Within GGA-PBEsol, Mg substituting for In (next to 1 As and 3 P) in CuPt-ordered In2PAs (R3m) (1 in 14) is found to have a lattice parameter along the a axis of 4.215 Å, a c of 20.75 Å, an average of the 4 shortest interatomic distances from the doping site of 2.555 Å and a change in cell volume per atom of -0.777 %.

A Zn substitutional on Al in NbAl12 (Im-3) (1 in 24) was studied in GGA-PBEsol, where its lattice parameter along the a axis equals 7.609 Å, its average of the 11 shortest interatomic distances from the doping site equals 2.838 Å and its change in cell volume per atom equals -0.336 %.

Within r²SCAN, a Sb substitutional on C in α-cristobalite-like CO2 (12.5% Sb) is found to have a lattice parameter along the a axis of 4.212 Å, a c of 6.118 Å, an average of the 4 shortest interatomic distances from the doping site of 1.987 Å and a change in cell volume per atom of 19.87 %.

Within GGA-PBEsol, BiPd (P6_3/mmc) is found to have a lattice parameter along the a axis of 4.263 Å, a c of 5.617 Å, a density of 11.85 g cm⁻³, a ⟨d_NN⟩ of 2.821 Å and a shortest interatomic distance of 2.808 Å. Experiment gives it a = 4.23, c = 5.69 Å (sobolevskite) and a density of 11.88 g/cm³ (sobolevskite, X-ray density).

ScIn3O6 (R3) was studied in GGA-PBE, where its lattice parameter along the a axis equals 5.509 Å and its c equals 14.67 Å.

Sr2PtAgAs2 (P-6m2) was studied in GGA-PBEsol, where its lattice parameter along the a axis equals 4.337 Å, its c equals 8.729 Å, its density equals 7.335 g cm⁻³, its ⟨d_NN⟩ equals 2.764 Å and its shortest interatomic distance equals 2.504 Å.

WMoTe2SSe (P1) was studied in r2SCAN+D3(BJ), where its lattice parameter along the a axis equals 3.379 Å, its cell length b equals 5.818 Å and its c equals 14.19 Å.

In3NPAs (Imm2) was studied in GGA-PBEsol, where its lattice parameter along the a axis equals 4.010 Å, its cell length b equals 4.014 Å and its c equals 16.74 Å.

Within r²SCAN, rhombohedral perovskite CsGeI3 is found to have a lattice parameter along the a axis of 8.460 Å and a c of 10.96 Å. In the lab, it shows a = 8.358, c = 10.61 Å (293 K, diffraction).

WGeSi (Fmm2) was studied in GGA-PBE, where its lattice parameter along the a axis equals 4.651 Å, its cell length b equals 13.96 Å and its c equals 8.070 Å.

A N substitutional on O in alpha-quartz SiO2 (1 in 18) was studied in GGA-PBE, where its lattice parameter along the a axis equals 5.031 Å, its c equals 5.527 Å, its average of the 2 shortest interatomic distances from the doping site equals 1.711 Å and its change in cell volume per atom equals 0.669 %.

A Sb substitutional on Te (next to 2 Mo and 1 W) in a sheet of ordered W0.5Mo0.5Te2 (1 in 24) was studied in r²SCAN, where its lattice parameter along the a axis equals 3.557 Å, its cell length b equals 6.162 Å, its separation of the outermost nuclei along the surface normal equals 3.712 Å, its average of the 3 shortest interatomic distances from the doping site equals 2.771 Å and its ΔA_atom/A_atom equals -0.293 %.